## Mg<sub>3</sub>AsP (space group No. 67)
rSCAN results
m<sub>h</sub>* (harmonic average over directions): 0.534 mₑ

## defect chalcopyrite In<sub>2</sub>HgTe<sub>4</sub>, neutral H<sub>i</sub> center, 35-atom supercell
PBEsol results
largest displacement of a host atom: 0.388 angstrom

## W<sub>3</sub>V<sub>2</sub> (space group No. 12), (110) surface plane, film thickness 12.3 Å
PBEsol results
electronic density of states near the Fermi level (within about 0.2 eV): 0.816 states/eV per atom

## delta-Al<sub>3</sub>Pd<sub>2</sub> (space group No. 164), (0001) surface plane, film thickness 15.7 Å
PBE results
electronic density of states near the Fermi level (within about 0.2 eV): 0.242 states/eV per atom

## Ge<sub>2</sub>Si<sub>5</sub>C (space group No. 82), (100) surface plane, film thickness 7.9 Å
SCAN results
calculated energy gap: 0.0 eV

## willemite-II Si3N4 (space group I-43d), C substituting for N, 1 in 16
LDA results
remark: doubtful: it includes the strain energy of another functional's geometry
energy of substitution: 3.9 eV

## Ti<sub>4</sub>CaSrBa<sub>2</sub>O<sub>12</sub> (space group No. 139)
LDA results
remark: doubtful: the cell and its end members may not have kept one structure
mixing enthalpy with respect to P4/mmm BaSrTi<sub>2</sub>O<sub>6</sub> and P4/mmm BaCaTi<sub>2</sub>O<sub>6</sub>: 0.928 meV/atom

## ordered Zr<sub>0.5</sub>Ti<sub>0.5</sub>O<sub>2</sub> (space group No. 12), (100) surface plane, film thickness 10.3 Å
PBE results
ionization potential (IP): 6.0 eV

## wurtzite aluminum nitride (space group No. 186), (10-10) surface plane, film thickness 16.2 Å
HSE06+D3(BJ)-ATM results
calculated energy gap: 4.0 eV
observed: bulk AlN (wurtzite, P63mc): band gap = 6.2 eV (300 K, direct)

## ordered Ga<sub>0.5</sub>In<sub>0.5</sub>N (space group No. 156)
LDA results
calculated maximum bandgap in the neighbourhood of the Fermi energy: 0.423 eV
calculated energy gap between occupied and unoccupied states: 0.423 eV
observed: Ga0.5In0.5N (alloy, wurtzite, P63mc): band gap = 1.75 eV (film, 295 K, optical absorption)

## CsRbNa4B2O6 (space group Pmm2)
PBE results
ρ<sub>calc</sub>: 3.457 g/cm^3
nearest-neighbor distance averaged over all atoms: 1.899 angstrom
lattice parameter along the a axis: 5.801 angstrom
b-axis length: 6.265 angstrom
c lattice constant: 5.657 angstrom
average distance d<sub>avg</sub> from Cs to the 24 nearest atoms: 3.353 angstrom

## RbSO2F (space group P21/m)
PBE+D3(BJ) results
calculated minimum vertical band gap: 4.178 eV

## 1T-ZrTe2 (space group P-3m1), Bi substituting for Te, 1 in 18
r2SCAN+D3(BJ) results
electronic density of states near the Fermi level (within about 0.4 eV): 0.283 states/eV per atom

## orthorhombic antimony selenide (space group No. 62), 2D form, number of layers: 2
TPSS results
conduction band minimum below the vacuum level: 4.2 eV
observed: Sb2Se3 (Pnma): electron affinity = 4.15 eV

## NbSnS4 (space group P2/m), sheet, 1 layer
optB88-vdW results
cleaving energy: 0.4 J/m²

## InGaAlAs3 (space group Pmm2), Sn substituting for Al, 1 in 4
PBE results
remark: doubtful: it includes the strain energy of another functional's geometry
energy of substitution: 1.3 eV

## InAgLi<sub>2</sub> (space group No. 216), (110) surface plane, film thickness 9.2 Å
r2SCAN results
vacuum work function: 3.9 eV

## FeMnTe<sub>2</sub> (space group No. 164), (11-20) surface plane, film thickness 8.3 Å
PBE results
maximum site-projected spin moment: 3.706 μB

## AlGa<sub>2</sub>As<sub>2</sub>Sb (space group No. 119), (100) surface plane, film thickness 4.2 Å
PBE results
surface energy γ: 0.4 J/m²

## ordered Sb<sub>2</sub>S<sub>1.5</sub>Se<sub>1.5</sub> (space group No. 31), 2D form, layer count 1
LDA results
electron effective mass: 0.23 mₑ

## ordered GaSb<sub>0.5</sub>P<sub>0.5</sub> (space group No. 115)
PET-MAD-S 1.6 (machine-learned potential) results
Debye temperature derived from elastic moduli: 312.8 K

## CuO (cupric oxide) (space group No. 131), (101) surface plane, film thickness 5.0 Å
PBEsol results
surface energy γ: 0.6 J/m²

## tetragonal LaOCl (space group P4/nmm), (100) surface, 10.3 Å film
PBE results
conduction band minimum below the vacuum level: 1.6 eV

## MoSTe (space group No. 164), 2D form, layer count 1
HSE06@PBE results
calculated energy gap: 1.7 eV